First-principles data

compound & symmetry & system & method & remark & result & lab value \\
\hline
rock-salt ScP & Fm-3m & - & MS2 & - & calculated VBM–CBM gap 0.0 eV & band gap = 1.1 eV (p to d gap) \\
H$_{4}$NF-I & - & - & DFT-PBEsol & without LO-TO splitting & maximum zone-center phonon frequency (no LO-TO splitting) 3055 1/cm & highest zone-centre phonon = 2876 cm⁻¹ (powder, Raman spectroscopy) \\
MgZnO$_{2}$ & #156 & +4.5% strain applied along the [0001] axis & MACE-MPA-0 (machine-learned potential) & - & atomic volume 13 Å³/atom & - \\
BeTe & F-43m & -2.25% uniaxial strain along [110], other dimensions held & GFN1-xTB (tight binding) & without LO-TO splitting & maximum zone-center phonon frequency (no LO-TO splitting) 651 1/cm & BeTe (F-43m): highest zone-centre phonon = 461 cm⁻¹ (film, Raman scattering) \\
SnI2 & P3m1 & +1.12% shear strain between [0001] and [1-100] & DD-RSH-CAM & - & calculated minimum direct band gap 2.623 eV & SnI2 (layered 2H-PbI2 type (1T) monolayer, P-3m1): band gap = 2.94 eV (monolayer, film, scanning tunnelling spectroscopy) \\
fcc platinum & - & +2% strain applied along the [001] axis & WC & - & calculated VBM–CBM gap 0.0 eV & unstrained Pt (Fm-3m): band gap = 0 eV (a metal, no gap) \\
LiAgGa$_{2}$Te$_{4}$ & #82 & +3.6% strain applied along the [110] axis & DFT-PBEsol & - & atomic volume 30 Å³/atom & - \\
HfZrN$_{2}$O & #107 & - & DFT-PBEsol & - & incompressibility 162 GPa & - \\
Hf$_{2}$MnAu & #123 & - & DFT (r2SCAN) & - & formation enthalpy -0.3 eV/atom & - \\
InGa3P4 & Pm & - & DFT-PBEsol & without LO-TO splitting & maximum zone-center phonon frequency (no LO-TO splitting) 379 1/cm & - \\
RbLiMgS2 & I-4m2 & - & DFT-PBEsol & - & incompressibility 28 GPa & - \\
Cs$_{2}$K$_{2}$ZnP$_{2}$ & #166 & +0.75% isotropic strain within the (11$\bar{2}$0) plane & DFT (r2SCAN) & - & unit-cell edge length c 25.98 Å; mass density 2.859 g cm⁻³; mean NN distance 2.891 Å; shortest P–X distance (X in the first shell) 2.203 Å; longest P–neighbour distance in the first coordination sphere 2.203 Å; strain along the (11$\bar{2}$0) plane normal -0.492 % & - \\
ZrNb$_{2}$AlC$_{2}$ & #194 & - & hybrid DFT (HSE06) & - & DOS within ~0.4 eV of E$_{F}$ 0.244 states/eV per atom & - \\
CaGe$_{3}$S$_{4}$ & #6 & - & rVV10 & - & formation enthalpy -0.9 eV/atom & - \\
α-Ti & P63/mmc & +1% biaxial strain in the (10-10) plane & DFT (r2SCAN) & - & e-ph coupling constant 0.559; electronic mean free path ℓ at room temperature 2.843 nm & unstrained Ti (hcp, P63/mmc): electron–phonon coupling constant = 0.38 \\
Cs$_{2}$PbCl$_{5}$Br & #107 & - & DFT-PBEsol & - & atomic volume 32 Å³/atom & - \\
Ga2Al2As3Sb & Fmm2 & - & PET-MAD-S 1.6 (machine-learned potential) & - & incompressibility 63 GPa & - \\
GaAlB$_{2}$P$_{4}$ & #6 & - & hybrid DFT (HSE06) & doubtful: it includes the strain energy of another functional's geometry & formation enthalpy -0.2 eV/atom & - \\
Zn$_{3}$Cd$_{2}$S$_{2}$Te$_{3}$ & #8 & - & hybrid DFT (HSE06) & - & calculated VBM–CBM gap 1.5 eV & - \\
CoRh$_{3}$Sn$_{8}$ & #89 & - & PBEsol+DMFT & - & maximum long-time d-shell magnetic moment in the paramagnetic phase 0.254 μ_B; instantaneous d-shell moment (maximum over sites) 1.414 μ_B; quasiparticle mass enhancement 1.194 & - \\
CaOCl & #12 & - & optB88-vdW & - & calculated VBM–CBM gap 2.9 eV & - \\
Sc2ZnCdSn2 & Amm2 & - & rev-vdW-DF2 & - & calculated VBM–CBM gap 0.0 eV & - \\
KAl2BiO6 & R3 & at 8 GPa & SevenNet-0 (machine-learned potential) & - & atomic volume 11 Å³/atom & - \\
SnPb3STeSe2 & Pmm2 & +2% uniaxial strain along [100], other dimensions held & PET-OMat-S (machine-learned potential) & - & lowest optical phonon frequency at Γ (imaginary shown as negative) -44.86 1/cm & - \\